{"formula": "Sn₂GeSi₅", "sg": "Cm", "case": "neutral Si-on-Sn antisite (SiSn) (site 2 of 4), calculated in a cell of 48 atoms", "xc": "DFT-PBEsol", "average outward relaxation of the first-neighbor shell around the defect [Å]": -0.180, "largest atomic shift in the host crystal [Å]": 0.198}
{"formula": "Te₈S", "sg": "C2", "case": "(100) facet, slab thickness = 11.0 Å", "xc": "HSE06@PBE", "remark": "doubtful: the k-points may have missed a band edge, or a crossing of bands", "electron affinity [eV]": 3.72}
{"formula": "K₂BrCl", "sg": "P4/mmm", "xc": "HSE03", "remark": "doubtful: it includes the strain energy of another functional's geometry", "mixing enthalpy with respect to Fm3̄m KCl and Fm3̄m KBr [meV atom⁻¹]": 9.114}
{"formula": "L10 PdAu", "sg": "P4/mmm", "case": "(110) surface, 12.0 Å film", "xc": "PET-MAD-S 1.6 (machine-learned potential)", "surface formation energy [J/m²]": 1.36}
{"formula": "AuPdSn2", "case": "(11-20) film, about 8 Å thick, with In for the outermost Sn", "xc": "DFT-PBEsol", "theoretical band gap Eg [eV]": 0.00}
{"formula": "L10 NiZn", "sg": "P4/mmm", "case": "(110) facet, slab thickness = 5.8 Å", "xc": "DFT-PBE", "near-Fermi-level density of states (DOS, window half-width ≈ 0.2 eV) [states/eV per atom]": 0.513}
{"formula": "Ge2CO2", "sg": "I-4m2", "xc": "PBE+D3", "second-order elastic constant C33 [GPa]": 36.33, "second-order elastic constant C44 [GPa]": 28.55, "νH": 0.178}
{"formula": "CoPd2Ni", "sg": "Pmmm", "case": "(110) surface, 4.3 Å film", "xc": "PET-OMat-S (machine-learned potential)", "surface formation energy [J/m²]": 1.52}
{"formula": "rucklidgeite (PbBi2Te4)", "sg": "R-3m", "case": "sheet, 1 layer", "xc": "rev-vdW-DF2", "VBM depth below vacuum [eV]": 5.57}
{"formula": "MoAl5", "sg": "P6322", "case": "Pb substituting for Al (site 1 of 3), 1 in 30", "xc": "DFT (r2SCAN)", "near-Fermi-level density of states (DOS, window half-width ≈ 0.4 eV) [states/eV per atom]": 0.197}
{"formula": "SnSi2C3", "sg": "I-4m2", "case": "neutral C interstitial, 30-atom cell", "xc": "DFT-PBEsol", "remark": "doubtful: the moment doesn't fit the electron count, so bands are partly filled on this k-mesh", "net spin magnetisation per cell [μB]": 0.815, "largest atomic spin magnetic moment [μB]": 0.090}
{"formula": "ZrTiSi₂", "sg": "Pmc2₁", "xc": "DFT-PBEsol", "formation energy [eV/atom]": -0.92}
{"formula": "AlSb", "sg": "F-43m", "case": "(110) surface, 8.7 Å film", "observed": "electron affinity = 3.6 eV ((110) face, photoelectric threshold minus the band gap)", "xc": "DFT-PBE", "electron affinity [eV]": 4.15}
{"formula": "CoNiAl₂", "sg": "P4/mmm", "xc": "MEAM (force field)", "average volume per atom [Å³/atom]": 11.8}
{"formula": "Ga3AlP3As", "sg": "Cm", "case": "(010) surface, 7.9 Å film", "xc": "DFT-PBE", "mean distance to the closest neighbouring atom [Å]": 2.370, "film thickness measured between the outermost atomic centers [Å]": 6.610, "shortest interatomic distance d_min [Å]": 2.340}
{"formula": "monoclinic InGaO₃", "case": "(100) facet, slab thickness = 12.7 Å", "observed": "bulk InGaO3 (β-Ga2O3 type, C2/m): band gap = 3.3 eV (approximate)", "xc": "HSE06@PBE", "remark": "doubtful: differences from other cells or methods may come from unequal k-meshes, smearings or other settings", "theoretical smallest direct gap [eV]": 3.390}